First-principles data

Compound, Space group, Functional, Result, lab value
orthorhombic BaAg2SiSe2S2, No. 42, r2SCAN+rVV10, occupation n_4d per Ag atom 9.9; Ag 4d-band center vs. VBM (occupied states) -4.01 eV; occupation n_5p per Ba atom 6.0; Ba 5p-band center vs. VBM (occupied states) -13.40 eV; occupation n_3p per Si atom 2.2; occupation n_4p per Se atom 4.9, -
monoclinic cobalt iodate, No. 4, r2SCAN, modulus of rigidity (G) 21.5 GPa; E-modulus 54.1 GPa; Poisson's ratio (μ) 0.26; ρ 5.12 g cm⁻³; bulk modulus under hydrostatic loading 27.9 GPa; elastic anisotropy index Aᵁ 2.6, "bulk modulus = 29.8 GPa (powder, high-pressure X-ray diffraction); Co(IO3)2 (phase not stated): density = 5.008 g/cm³ (291 K)"
monoclinic TaPd2Se3, No. 11, r2SCAN+rVV10, occupation n_4d per Pd atom 9.1; DOS-weighted average of E − E_F over occupied Pd 4d states -3.04 eV; occupation n_5d per Ta atom 3.8; DOS-weighted average of E − E_F over occupied Ta 5d states -3.32 eV; occupation n_4p per Se atom 4.3; DOS-weighted average of E − E_F over occupied Se 4p states -3.58 eV, -
orthorhombic ordered In0.0625Ga0.875Al0.0625, No. 38, r2SCAN, d_NN(Ga–Ga) 2.75 Å; minimum gallium–aluminum bond distance d_min 2.80 Å; minimum indium–gallium bond distance d_min 2.88 Å, -
monoclinic RbAm2Cl8, No. 12, r2SCAN+rVV10, volume per atom 25.6 Å3/atom, -
orthorhombic Ba2HgAsP, No. 36, r2SCAN+rVV10, electron effective mass 0.20 m_0, -
monoclinic La2Y3Sn4, No. 14, r2SCAN, N(E_F) 0.52 per eV per atom, -
monoclinic SmDy2ErN4, No. 10, r2SCAN, formation energy -1.94 eV atom⁻¹, -
monoclinic KNbOCl4, No. 5, r2SCAN+rVV10, elastic stiffness constant C11 23.9 GPa; elastic stiffness constant C12 9.9 GPa; elastic stiffness constant C13 7.8 GPa; elastic stiffness constant C22 68.9 GPa; elastic stiffness constant C23 14.6 GPa; elastic stiffness constant C33 42.4 GPa, -
K2ZrTiO5, Cmc21, r2SCAN, energy separation between the two highest valence bands 0.00 eV, -
tetragonal KPt4B4, No. 87, r2SCAN, ħω_p 3.86 eV; Fermi velocity v_F (rms) 5.03 ×10⁵ m/s; ρλ 18.0 ×10⁻¹⁶ Ω m²; plasma frequency along the direction where it is lowest 3.54 eV; maximum plasma energy ħω_p 4.44 eV; electrical resistivity times electron mean free path (ρ·λ) for transport along the best axis 15.9 ×10⁻¹⁶ Ω m², -
BaCeCuTeS2, Cmcm, r2SCAN+rVV10, volume per atom 28.7 Å3/atom, -